crystal	symmetry	case	functional	remark	result	experimental value
YNiSb	F-43m	-	r²SCAN	-	calculated Eg^dir 1.301 eV	-
triclinic C₂₀H₁₇ClN₂O₄	P1	at 1.5 gigapascals	DD-PBE0	-	calculated Eg^dir 5.199 eV	-
CdHgZn2S4	I-42m	+2% uniaxial strain along [001]	DD-PBE0	-	calculated Eg^dir 1.830 eV	-
monoclinic Ba₂ZnO₂Cl₂	C2/m	lattice parameters set to Sr₂ZnO₂Cl₂ values	HSE06	doubtful: two programs disagree under PBEsol	calculated Eg^dir 5.878 eV	-
HfCl4	P2/c	-2% biaxial strain in the (001) plane	HSE06@PBE	-	calculated Eg^dir 5.385 eV	-
Sr12Si3GeO4	Pm	+1.5% uniaxial strain along [001]	HSE06	-	calculated Eg^dir 0.923 eV	-
tetragonal Ba₅Hf₄O₁₃	I4/mmm	uniaxial [001] strain of -1%	SG4	-	calculated Eg^dir 3.655 eV	-
C6H22Br4N2Sn	P-1	at 1 GPa	RS-DDH	-	calculated Eg^dir 6.570 eV	-
hexagonal AuCoO₂	P6₃/mmc	uniaxial [0001] strain of -0.75%	HSE06	-	calculated Eg^dir 2.364 eV; total energy per atom referenced to zero strain 0.829 meV atom⁻¹; stress along the uniaxial loading direction (positive for tension) -3.251 GPa	-
C4H9N7	P21/m	-	mTASK	-	calculated Eg^dir 6.414 eV	-
litharge (lead(II) oxide)	-	uniaxial [100] strain of -1%	HSE06	-	calculated Eg^dir 3.270 eV	unstrained PbO (P4/nmm): smallest direct gap = 2.84 eV (300 K, optical absorption)
elpasolite Rb₂KYF₆	Fm3̄m	-	HSE06	-	calculated Eg^dir 8.148 eV; median energy of optical transitions 18.35 eV	-
hexagonal HgSnSeTe	P6₃mc	at 1.5 gigapascals	r2SCAN+rVV10	-	calculated Eg^dir 0.515 eV	-
trigonal PbHgSSe	P3m1	-	GGA-PBEsol	-	calculated Eg^dir 0.756 eV	-
monoclinic C₇H₃F₂P	P2₁/m	-	evGW0@r2SCAN	-	calculated Eg^dir 5.227 eV	-
hexagonal SrTa₄O₁₁	P6₃22	-	HSE06	-	calculated Eg^dir 5.189 eV	-